Measurements on GaAs (F-43m) find a formation enthalpy of -71 kJ/mol, or -0.368 eV/atom (298 K). When GaAs (gallium(III) arsenide) is calculated with HSE, the ΔH_f is -0.45 eV/atom. When Ag7PbP3S12 [P21/c] is calculated with OFR2, the ΔH_f is -0.25 eV/atom. When monoclinic MoCeO4Cl [Pc] is calculated with MS2, the ΔH_f is -2.55 eV/atom. Measurements on NiCr2O4 (Fd-3m) find a formation enthalpy of -1375.7 kJ/mol (cubic, 298 K). When cubic NiCr2O4 (nickel(II) chromite) [Fd-3m] is calculated with revPBE+D3 (remark: D3 may have made this false), the ΔH_f is -1.51 eV/atom. We ran revPBE on post-perovskite PtCaO3 and found that its ΔH_f is -1.42 eV/atom. When cubic MnKCs2F6 is calculated with revPBE, the ΔH_f is -2.62 eV/atom. We ran vdW-DF2 on Heusler InTiPd2 and found that its ΔH_f is -0.44 eV/atom. When monoclinic InRbS2 [C2/c] is calculated with r2SCAN+rVV10, the ΔH_f is -1.18 eV/atom. We ran SCAN on β-NaFeO2-type lithium gallium sulfide and found that its ΔH_f is -1.18 eV/atom. In the lab, HgSO4 (Pmn21) shows a formation enthalpy of -707.5 kJ/mol, or -1.222 eV/atom (298 K). When orthorhombic HgSO4 (mercury(II) sulfate) [Pmn21] is calculated with r²SCAN, the ΔH_f is -1.14 eV/atom. Experimentally, TiFe (Pm-3m) has a formation enthalpy of -45 kJ/mol (298 K, solution calorimetry in liquid Al). When TiFe [Pm-3m] is calculated with PBE+D3, the ΔH_f is -0.47 eV/atom. In experiments on CoP3 (Im-3), the formation enthalpy is -0.705 eV/atom (298 K). When cubic CoP3 (cobalt triphosphide) [Im-3] is calculated with r2SCAN0, the ΔH_f is -0.42 eV/atom.